TaNb2VO10 (space group Pm), -1.5% biaxial strain in the (001) plane; PBEsol; average volume per atom 13.1 Å^3/atom
CsNaOs4O12 (cesium sodium osmium oxide) (space group No. 119); SevenNet-0 (machine-learned potential) (remark: doubtful); average volume per atom 14.8 Å^3/atom
HfZrS2Se2 (space group C2), C2 order with 67% unlike pairs; r²SCAN; average volume per atom 32.3 Å^3/atom
Pb2SeS (space group P-4m2); r²SCAN; average volume per atom 38.0 Å^3/atom
HfTa3C4 (space group C2/m); PBE; average volume per atom 11.5 Å^3/atom
In3Ga2AlSb6 (indium gallium aluminum antimonide) (space group No. 21); PBEsol; average volume per atom 31.6 Å^3/atom
Co3NiSi8 (cobalt nickel silicide) (space group No. 221); PET-MAD-S 1.6 (machine-learned potential); average volume per atom 12.5 Å^3/atom
BaSrTi2O6 (barium strontium titanium oxide) (space group No. 25); PBE; average volume per atom 12.8 Å^3/atom
intermetallic HfRe2 (space group No. 194); rev-vdW-DF2; average volume per atom 17.1 Å^3/atom
HfZr2N3 (hafnium zirconium nitride) (space group No. 8); r²SCAN; average volume per atom 11.9 Å^3/atom
hexagonal diamond Si, +0.5% axial strain in the [1-100] direction; PBEsol; average volume per atom 20.1 Å^3/atom; vs experiment: unstrained Si (Fd-3m): volume 20.02 Å³/atom (diffraction)
Ge1 O6 Si2 (space group No. 21), -0.5% axial strain in the [001] direction; r²SCAN; average volume per atom 14.5 Å^3/atom
PdAuZn2Ge2 (space group R3m); PET-OMat-S (machine-learned potential); average volume per atom 18.7 Å^3/atom
Mg2Cd2Zn3O7 (magnesium cadmium zinc oxide) (space group No. 160), biaxially strained by +1.2% in the (0001) plane; PBE; average volume per atom 13.8 Å^3/atom
2H-WSe2, P = 6 GPa; PET-OMAD-S+D3(BJ) (machine-learned potential); average volume per atom 17.6 Å^3/atom; vs experiment: WSe2 (P63/mmc) at ambient pressure: volume 20.26 Å³/atom (diffraction)
Cs2 F2 Ga1 H4 Li1 (space group No. 12), +1% axial strain in the [001] direction; PBEsol; average volume per atom 16.0 Å^3/atom